Calculated properties

rev-vdW-DF2 gives CrNiAs2Se6 [C2] (at 2 GPa) a near-Fermi-level density of states (DOS, window half-width ≈ 0.2 eV) of 0.291 states/eV per atom, a spin polarization near the Fermi level of -5.72 % and a highest spin moment of any atom of 2.322 μB.
DFT-PBE predicts that zinc-blende copper monoxide has a near-Fermi-level density of states (DOS, window half-width ≈ 0.2 eV) of 1.210 states/eV per atom, a ⟨vF⟩ of 2.717 10⁵ m/s, a shear modulus (VRH average) of 14.63 GPa, a Hill-averaged Young's modulus of 42.36 GPa and an energy relative to the P42/mmc phase of 141.8 meV/atom. As measured, CuO (C2/c) has a shear modulus of 47 GPa (polycrystal, measured elastic data extrapolated to full density) and a Young's modulus of 125 GPa (polycrystal, measured elastic data extrapolated to full density).
DFT-PBEsol gives tetragonal Mo4MnFeB4 [P4/m] (ε_biax = +3% in the (001) plane, all other strains zero) a near-Fermi-level density of states (DOS, window half-width ≈ 0.2 eV) of 0.497 states/eV per atom, a spin polarization near the Fermi level of -19.05 %, a highest spin moment of any atom of 2.063 μB, a strain energy Es of 36.86 meV/atom and a mean in-plane stress σ∥ (positive = tensile) of 17.98 GPa.
DFT-PBE gives monoclinic PdNiSi2 [P21/m] (+2% isotropic strain within the (001) plane) a near-Fermi-level density of states (DOS, window half-width ≈ 0.2 eV) of 0.308 states/eV per atom, a strain energy Es of 7.576 meV/atom and a mean in-plane stress σ∥ (positive = tensile) of 4.310 GPa.